Task: estimate the r2SCAN+rVV10 result for Mg9N2Te6 (P-4m2).
Answer: volume 24.0 Å³ per atom

As measured, ZrIr3 (Pm-3m) has a volume of 15.33 Å³/atom (diffraction).
Q: What does r²SCAN give for L12 ZrIr3 (Pm-3m)?
A: The volume is 15.5 Å³ per atom.

Q: What does r²SCAN give for MgMn2Pd3 (Cmme)?
A: The volume is 15.1 Å³ per atom.

Q: What does r2SCAN+rVV10 give for Sn2WO4 (Pbam)?
A: The volume is 15.2 Å³ per atom.

Q: What does r²SCAN give for TaW2N5 (Pca2_1)?
A: The volume is 10.6 Å³ per atom.

Task: estimate the r²SCAN result for SrMgZr3CN4 (R3m).
Answer: volume 13.0 Å³ per atom

Q: What does r2SCAN+rVV10 give for BiMoSbSe5 (P3)?
A: The volume is 26.0 Å³ per atom.

Q: What does r2SCAN+rVV10 give for LuAg3Br6 (P2/c) (no spin)?
A: The volume is 27.6 Å³ per atom.

Q: What does r2SCAN+rVV10 give for AgSiTe2 (P2_1/c)?
A: The volume is 29.5 Å³ per atom.

Task: estimate the r2SCANh result for NaHfS2 (R-3m).
Answer: volume 19.3 Å³ per atom

Task: estimate the r2SCAN+U result for SrMnSi2O6 (I4/m).
Answer: volume 13.2 Å³ per atom

Experimentally, YNiSb (F-43m) has a volume of 20.96 Å³/atom (diffraction).
Task: estimate the HSEsol result for YNiSb (F-43m).
Answer: volume 20.4 Å³ per atom

Q: What does r2SCAN+rVV10 give for Au4S (Pm) (no spin)?
A: The volume is 20.0 Å³ per atom.

Q: What does r²SCAN give for Mo3SiC2 (P-6m2) (no spin)?
A: The volume is 11.8 Å³ per atom.

Q: What does r²SCAN give for Cs5Pt4In (I-4)?
A: The volume is 38.8 Å³ per atom.

Task: estimate the r²SCAN result for Cu2Zr2O5 (P-1).
Answer: volume 13.9 Å³ per atom

Task: estimate the r2SCAN+rVV10 result for In2Ge3Sb2 (Pmn2_1).
Answer: volume 29.6 Å³ per atom

Q: What does r2SCAN+rVV10 give for YSnVS5 (P2_1/m)?
A: The volume is 21.4 Å³ per atom.

Q: What does r2SCAN+rVV10 give for Zr2MoO7 (P2_1/c)?
A: The volume is 11.9 Å³ per atom.

Q: What does r2SCAN+rVV10 give for Ag2ZnCoS3 (P1)?
A: The volume is 16.6 Å³ per atom.

Task: estimate the r²SCAN result for LiPd2Al (I4/mmm).
Answer: volume 13.4 Å³ per atom

As measured, PbS (Fm-3m) has a volume of 25.98 Å³/atom (200 K, diffraction).
Q: What does r2SCAN+rVV10 give for galena (lead sulfide) (Fm-3m)?
A: The volume is 26.2 Å³ per atom.

Task: estimate the r²SCAN result for CoZn2In (Cmmm).
Answer: volume 16.9 Å³ per atom

Task: estimate the r²SCAN result for W6Co6Si (R-3m).
Answer: volume 12.6 Å³ per atom

Q: What does r²SCAN give for SrZnAl2S5 (P2_12_12_1)?
A: The volume is 22.8 Å³ per atom.

Task: estimate the r2SCAN+rVV10 result for ZrSn2O4 (I4/mmm).
Answer: volume 14.3 Å³ per atom

In experiments on NaCaVO4 (Cmcm), the volume is 13.80 Å³/atom (diffraction).
Q: What does r²SCAN give for NaCaVO4 (Cmcm)?
A: The volume is 13.8 Å³ per atom.

Task: estimate the r2SCAN+rVV10 result for Cr2RuS5 (Cm).
Answer: volume 16.2 Å³ per atom

Q: What does r2SCAN+U give for SrTi3O4 (P-1)?
A: The volume is 13.6 Å³ per atom.

Task: estimate the r²SCAN result for VWFe6 (P-6m2).
Answer: volume 12.4 Å³ per atom

Q: What does r²SCAN give for ZrMoN (P4/mmm)?
A: The volume is 13.4 Å³ per atom.

Task: estimate the vdW-DF3-opt2 result for germanium ditelluride (Pa-3).
Answer: volume 30.7 Å³ per atom